First-principles data

We ran r2SCAN+rVV10 on YCd3 in Fm-3m (at 4 GPa) and found that its atomic volume is 21 Å^3/atom. Measurements on YCd3 (Fm-3m) at ambient pressure find a volume of 25.45 Å³/atom (diffraction).
We ran optB88-vdW on GeSnO2 in P4mm and found that its computed direct gap E_g,dir is 2.416 eV.
We ran revPBE on FeCo in Cmmm (-1% biaxial strain in the (001) plane) and found that its atomic volume is 12 Å^3/atom. As measured, unstrained FeCo (Pm-3m) has a volume of 11.66 Å³/atom (diffraction).
We ran GGA-PBE on low quartz (silica) (remark: doubtful: it includes the strain energy of another functional's geometry) and found that its relative total energy (I4/mmm phase taken as zero) is -46.30 meV atom⁻¹.
When SnZrBa2O6 in Fm-3m is calculated with MACE-MPA-0 (machine-learned potential), the bulk modulus B_0 is 141 GPa.
We ran GGA-PBE on AuCu3-type In3Sc (remark: doubtful) and found that its density of states within about 0.2 eV of the Fermi energy is 0.515 states/eV per atom and its average band velocity magnitude at E_F is 5.756 10⁵ m/s.
When YAlN2 in R3m (at 1.5 GPa) is calculated with CHGNet 0.3.0+D3(BJ) (machine-learned potential), the atomic volume is 14 Å^3/atom.
When CoFe7 in Cmmm is calculated with PET-OMat-S (machine-learned potential), the arithmetic mean of the Voigt and Reuss shear moduli is 81.99 GPa, the E_Hill is 204.7 GPa, the Voigt-Reuss-Hill Poisson ratio ν_VRH is 0.248, the longitudinal sound speed in the polycrystalline material is 5.475 km/s, the isotropic aggregate V_S is 3.168 km/s and the Debye characteristic temperature from elastic data is 464.8 K.
When TaScLa2 in Pmm2 is calculated with MACE-MPA-0 (machine-learned potential), the arithmetic mean of the Voigt and Reuss shear moduli is 14.05 GPa, the E_Hill is 38.05 GPa, the Voigt-Reuss-Hill Poisson ratio ν_VRH is 0.354, the longitudinal sound speed in the polycrystalline material is 2.806 km/s, the isotropic aggregate V_S is 1.334 km/s and the Debye characteristic temperature from elastic data is 149.9 K.
When scandium tantalate (ScTaO4) in Pbcn (on the lattice of AlTaO4) is calculated with GGA-PBE, the mean nearest-neighbour distance is 1.919 Å and the mean distance between the scandium site and the 6 closest atoms is 2.006 Å.
When MnIrAl2 in P4/mmm (on the lattice of MnNiAl2) is calculated with r²SCAN, the density of states within about 0.2 eV of the Fermi energy is 0.467 states/eV per atom, the average band velocity magnitude at E_F is 4.086 10⁵ m/s, the spin polarisation of the electronic states near the Fermi level is -75.20 % and the maximum spin magnetic moment on a single atom is 1.915 μ_B.
When HgCdSe2 in P-4m2 (+1% biaxial strain in the (001) plane, other dimensions held) is calculated with WC (remark: without LO-TO splitting), the ω_max(Γ) is 180 cm-1.